Simulation summary

ordered Sn0.5Si0.125Ge0.375 [R3m, rhombohedral]; WC; theoretical bandgap 0.0 eV
TiMo4 [C2/m]; PBEsol; electronic density of states near the Fermi level (within about 0.2 eV) 0.604 states/eV per atom
Ag2YGaGeO6 [C2], at 6 GPa; HSE06; theoretical smallest valence-to-conduction band gap at the same k-point 3.009 eV; hole conductivity effective mass (directional harmonic mean) 1.926 mₑ
HfMnCoRh [F-43m, cubic]; WC; electronic density of states near the Fermi level (within about 0.2 eV) 0.504 states/eV per atom; average vF 3.237 10⁵ m/s; spin polarization P close to the Fermi level 25.40 %; maximum local spin moment 3.634 μ_B
HfFe2Al [Fm-3m]; PBEsol; atomic volume 13 Å³/atom
LuScH2ClI3 [P3m1, trigonal]; HSE06+D3; atomic volume 23 Å³/atom
Pd9Pb2Ge [P-3m1]; PET-OMat-S (machine-learned potential); C44 34.26 GPa; Poisson's ratio νH in the Hill approximation 0.359; longitudinal sound velocity vl (polycrystalline) 3.971 km s⁻¹; polycrystalline transverse sound velocity 1.863 km s⁻¹; Debye temperature derived from elastic moduli 244.4 K
Sc4BiSe3 [Pmmm, orthorhombic], uniaxially strained by +1.2% along [010]; PBEsol; electronic density of states near the Fermi level (within about 0.2 eV) 0.550 states/eV per atom; strain energy per atom 1.565 meV/atom; uniaxial stress (tension positive) 2.071 GPa
Zr2Si3C5 [I-4m2]; MACE-MPA-0 (machine-learned potential); G_Hill 39.20 GPa; polycrystalline Young's modulus (Hill) 109.5 GPa; C11 331.0 GPa; C12 40.75 GPa; C13 146.4 GPa; C33 257.0 GPa
MgCuAlTe3 [Cm, monoclinic]; PET-OMat-S+D3(BJ) (machine-learned potential); bulk modulus K 50 GPa
body-centered cubic Ni; EAM (force field); atomic volume 11 Å³/atom [measured: Ni (Fm-3m): volume = 10.94 Å³/atom (diffraction)]
double perovskite Sr2CuTeO6; PBEsol; maximum local spin moment 0.603 μ_B [measured: ordered moment = 0.69 μB (tetragonal double perovskite, powder, for Cu, 1.5 K, neutron diffraction)]